Calculated properties

r2SCAN gives BaS₂Th [R3̄m, no. 166] a bulk modulus of 75 GPa.

r2SCAN gives As₃BO₁₂Sc₂ [P6₃/m, no. 176] a bulk modulus of 56 GPa.

r2SCAN gives Te₃₁Zr₁₆ [P3m1, no. 156] a bulk modulus of 19 GPa.

Experimentally, NiO3Sm (Pnma) has a bulk modulus of 167 GPa (powder, synchrotron XRD in a diamond anvil cell). r²SCAN+U predicts that NiO₃Sm [Pnma, no. 62] has a bulk modulus of 179 GPa.

r²SCAN+rVV10 predicts that BrClHg [Pnma, no. 62] has a bulk modulus of 16 GPa.

r2SCAN gives Al₂CaCu₃ [Cmmm, no. 65] a bulk modulus of 94 GPa.

r²SCAN+rVV10 predicts that SiTe₂ [P2₁/c, no. 14] has a bulk modulus of 13 GPa.

r2SCAN gives Zr16PbC8BiTe6 [Amm2] a bulk modulus of 139 GPa.

r²SCAN+rVV10 predicts that K₂MgS₄Si [P4/nbm, no. 125] has a bulk modulus of 32 GPa.

r2SCAN predicts that AuPb₄Pt₃ [P3̄m1, no. 164] has a bulk modulus of 89 GPa.

r2SCAN gives AsBaCu₄S₂ [P4/mmm, no. 123] a bulk modulus of 81 GPa.

r2SCAN predicts that CaPd₂Zn₄ [P4₂/mnm, no. 136] has a bulk modulus of 95 GPa.

r²SCAN+rVV10 gives CoN₂Si [I4̄2d, no. 122] a bulk modulus of 219 GPa.

r2SCAN gives C₃Hf₂W [C2/m, no. 12] a bulk modulus of 289 GPa.

Measurements on N5P3 (Imm2) find a bulk modulus of 116 GPa (powder, synchrotron XRD in a diamond anvil cell to 32.6 GPa). r²SCAN+rVV10 gives gamma-N₅P₃ a bulk modulus of 152 GPa.

r²SCAN+rVV10 predicts that Ba₂La₂Sb₃ [I2₁3, no. 199] has a bulk modulus of 44 GPa.

r2SCAN gives B₄O₆Tl [R3̄, no. 148] a bulk modulus of 47 GPa.

r2SCAN predicts that Cu₂Fe₇ [Fmmm, no. 69] has a bulk modulus of 170 GPa.

r2SCAN predicts that BeZnP4 [Pbca] has a bulk modulus of 82 GPa.

r2SCAN predicts that CuO₁₂RbU₂V₂ [P2₁/c, no. 14] has a bulk modulus of 41 GPa.

r²SCAN+rVV10 gives AgAu₃Ni₂Pt₄ [C2/m, no. 12] a bulk modulus of 205 GPa.

r²SCAN+rVV10 predicts that C₁₄Cs₂Te₃ [P1, no. 1] has a bulk modulus of 56 GPa.

r2SCAN gives CsNa2Lu7O12 [C2/m] a bulk modulus of 58 GPa.

r2SCAN predicts that Ba₂Ni₂SbSn₃ [Pmma, no. 51] has a bulk modulus of 58 GPa.

LDA predicts that Mg3Ag5 [Cmmm] has a bulk modulus of 96 GPa.

r2SCAN gives Cu₈KSi₈Sm₃ [P4/mmm, no. 123] a bulk modulus of 107 GPa.

r²SCAN+rVV10 gives CH3NH3TlGe2Cl5F [P1] a bulk modulus of 13 GPa.

PBEsol gives B₆BiCdHf₄ [P3m1, no. 156] a bulk modulus of 126 GPa.

r2SCAN gives NbNi₃ [P2₁/m, no. 11] a bulk modulus of 230 GPa.

r2SCAN predicts that Ni₂O₇Y₂ [P1̄, no. 2] has a bulk modulus of 77 GPa.

r2SCAN predicts that Mn₃NZn antiperovskite has a bulk modulus of 132 GPa.

r²SCAN+rVV10 gives Al₂CdN₄Sn [Pc, no. 7] a bulk modulus of 174 GPa.